Calculated properties

Crystal, Space group, Case, Method, Remark, Result, experimental value
Ba3SrGe2O6, "P-3m1, no. 164", -, rev-vdW-DF2, -, electron effective mass 0.73 electron masses, -
CuAuLi8, "I41/a, no. 88", -, HSE06 hybrid DFT, -, calculated band gap 0.00 eV, -
Yb2O2S, "P-3m1, no. 164", under 6 GPa pressure, HSE06 hybrid DFT, 4f levels left out, calculated smallest direct gap 4.362 eV; hole mass (harmonic mean over directions) 0.807 m_e, -
C4H12Br6O4Ta2, P-1, at 1.5 GPa, DFT-LDA, doubtful, electron effective mass 5.03 electron masses, -
Pb2Mg2SSe3, "P4mm, no. 99", -, M06-HF, -, calculated smallest direct gap 6.152 eV, -
AgIn3As2Te2, "P-4m2, no. 115", -, r2SCAN meta-GGA, -, volume 31.2 Å³ per atom, -
2H-SiC, -, -, r2SCAN meta-GGA, -, volume 10.3 Å³ per atom, volume 10.34 Å³/atom (diffraction)
CsCdCO3F, P-6m2, -, HSE06@PBE, -, calculated band gap 3.19 eV, -